Calculated properties

| Formula | Space group | Case | Theory | Remark | Result | experiment |
|---|---|---|---|---|---|---|
| alpha-Si3N4 | P31c | - | GGA-PBEsol | doubtful: it includes the strain energy of another functional's geometry | ΔE<sub>f</sub> -1.17 eV per atom | formation enthalpy = -828.7 kJ/mol, or -1.227 eV/atom (powder, 298.15 K, fluorine combustion calorimetry) |
| rhombohedral hafnium vanadium nitride (Hf<sub>3</sub>VN<sub>4</sub>) | R-3m | - | GGA-PBEsol | - | average DOS within approximately ±0.4 eV of the Fermi level 0.447 states/eV per atom | - |
| trigonal titanium tin selenide (TiSnSe) | P3m1 | (11-20) face, 6.7 Å thick | GGA-PBEsol | - | mean nearest-neighbour (NN) spacing 2.559 Å; geometric slab thickness excluding atomic radii 6.244 Å; minimum nearest-neighbour distance 2.460 Å | - |
| orthorhombic ordered LuAl<sub>0.5</sub>Ga<sub>0.5</sub>B<sub>4</sub> | Amm2 | - | GGA-PBEsol | - | arithmetic mean of the Voigt and Reuss shear moduli 129.6 GPa; Young's modulus E in the Hill approximation 313.4 GPa; max. Γ phonon freq. (computed cell) 988.0 1/cm; mixing enthalpy with respect to Cmmm LuAlB<sub>4</sub> and Cmmm LuGaB<sub>4</sub> 1.185 meV/atom; ν<sub>VRH</sub> 0.209; aggregate compressional wave velocity V<sub>P</sub> 6.835 km/s | - |
| Ga3AlAs3Sb | Cm | (010) surface, 10.2 Å film | GGA-PBEsol | - | mean nearest-neighbour (NN) spacing 2.473 Å; geometric slab thickness excluding atomic radii 9.073 Å; minimum nearest-neighbour distance 2.430 Å | - |
| alpha-Bi2SeO5 | Aem2 | neutral Bi vacancy (site 2 of 3), 32-atom cell, from the pure elements | rVV10 | - | E<sub>form</sub> 6.28 eV | - |
| trigonal lead germanide (PbGe<sub>7</sub>) | P3m1 | neutral point defect V<sub>Ge</sub> (site 4 of 7), germanium-rich, 32 atoms/cell | SevenNet-l3i5 (machine-learned potential) | - | E<sub>form</sub> -0.04 eV | - |
| Mg2GeSnN4 | Pc | - | LDA | - | conduction-band effective mass 0.21 m₀ | - |
| LaAuAl3 | I4mm | Si substituting for Al (4-fold site), 1 in 15 | revPBE | doubtful: it includes the strain energy of another functional's geometry | substitution energy E<sub>sub</sub> 0.34 eV | - |
| tetragonal sodium aluminum germanide (NaAlGe) | P4/nmm | - | GGA-PBE | - | average DOS within approximately ±0.4 eV of the Fermi level 0.161 states/eV per atom | - |
| TlI | I4/mmm | neutral I interstitial, under +1% of biaxial strain in the (001) plane, 32-atom cell, I-rich | GGA-PBE | - | E<sub>form</sub> 1.09 eV | - |
| orthorhombic copper bismuth sulfide (Cu<sub>3</sub>BiS<sub>3</sub>) | P2<sub>1</sub>2<sub>1</sub>2<sub>1</sub> | - | PET-OMAD-S (machine-learned potential) | - | ΔE<sub>f</sub> -0.25 eV per atom | formation enthalpy = -209.9 kJ/mol, or -0.3108 eV/atom (powder, 298 K, EMF with solid electrolyte) |
| orthorhombic sodium copper oxide (Na<sub>2</sub>CuO<sub>2</sub>) | Immm | (010) face, 6.8 Å thick | GGA-PBE | - | calculated energy band gap 0.00 eV | - |
| trigonal hafnium zirconium chromium nitride (HfZrCrN<sub>3</sub>) | P3m1 | neutral point defect H<sub>i</sub>, supercell size: 24 atoms, reference: pure elements | rSCAN | doubtful: it includes the strain energy of another functional's geometry | E<sub>form</sub> 1.43 eV | - |
| indium antimonide (InSb) | - | - | r²SCAN | doubtful: the gap is so narrow that the bands may be crossed or inverted | calculated energy band gap 0.14 eV | band gap = 0.17 eV (sphalerite, 300 K, direct) |
| InGaSb2 | P3m1 | (11-20) surface, 8.9 Å film | GGA-PBEsol | - | valence band maximum below the vacuum level 4.80 eV | - |